beta-CuAlO2; rigid-ion Morse (force field) (remark: doubtful: it relaxed to a cell whose proportions differ from the given one's by over 8%; without LO-TO splitting); highest Γ-point phonon frequency 832 1/cm; vs expt.: CuAlO2 (delafossite 3R, R-3m): highest zone-centre phonon = 773 cm⁻¹ (powder, 300 K, Raman spectroscopy)
cubic LaAlO3, -2% biaxial strain in the (111) plane; PET-OMat-S (machine-learned potential) (remark: without LO-TO splitting); highest Γ-point phonon frequency 699 1/cm
NaScHf2O6 (Amm2); MACE-MPA-0+D3(BJ) (machine-learned potential) (remark: without LO-TO splitting); highest Γ-point phonon frequency 824 1/cm
AlTaO4 (I-4m2); DFT (PBE) (remark: without LO-TO splitting); highest Γ-point phonon frequency 710 1/cm
FeMn (Pm-3m); DFT (PBE) (remark: without LO-TO splitting); highest Γ-point phonon frequency 263 1/cm
Ba3Mg2Bi3 (P-4m2); PET-OMAD-S (machine-learned potential) (remark: without LO-TO splitting); highest Γ-point phonon frequency 201 1/cm
YSc2N3 (P-3m1), +1.6% uniaxial strain along [1-100]; PET-OMAD-S+D3(BJ) (machine-learned potential) (remark: without LO-TO splitting); highest Γ-point phonon frequency 642 1/cm
hexagonal diamond Si, +0.8% uniaxial strain along [0001]; DFT (LDA) (remark: without LO-TO splitting); highest Γ-point phonon frequency 507 1/cm; vs expt.: unstrained Si (4-layer polytype, P63/mmc): highest zone-centre phonon = 516 cm⁻¹ (powder, Raman at room temperature)
calcite-type ScBO3 (R-3c); CHGNet 0.3.0 (machine-learned potential) (remark: without LO-TO splitting); highest Γ-point phonon frequency 1119 1/cm
Ru2B3 (P63/mmc), -0.5% biaxial strain in the (0001) plane; PET-MAD-S 1.6 (machine-learned potential) (remark: without LO-TO splitting); highest Γ-point phonon frequency 724 1/cm
LaPdSn (F-43m); MACE-MPA-0 (machine-learned potential) (remark: without LO-TO splitting); highest Γ-point phonon frequency 111 1/cm
SrZrO3 (Pm-3m), at 5 GPa; BLYP (remark: without LO-TO splitting); highest Γ-point phonon frequency 565 1/cm
NiCl2, sheet; DFT (PBE) (remark: without LO-TO splitting); highest Γ-point phonon frequency 268 1/cm
Ca2CuO2Br2, nanosheet, +0.8% biaxial strain in its plane; DFT (LDA) (remark: without LO-TO splitting); highest Γ-point phonon frequency 653 1/cm
ordered Cs0.5Li0.5TaO3 (Fm-3m); SevenNet-l3i5 (machine-learned potential) (remark: without LO-TO splitting); highest Γ-point phonon frequency 847 1/cm
PtAsCu6 (Fm-3m); PET-OMat-S (machine-learned potential) (remark: without LO-TO splitting); highest Γ-point phonon frequency 228 1/cm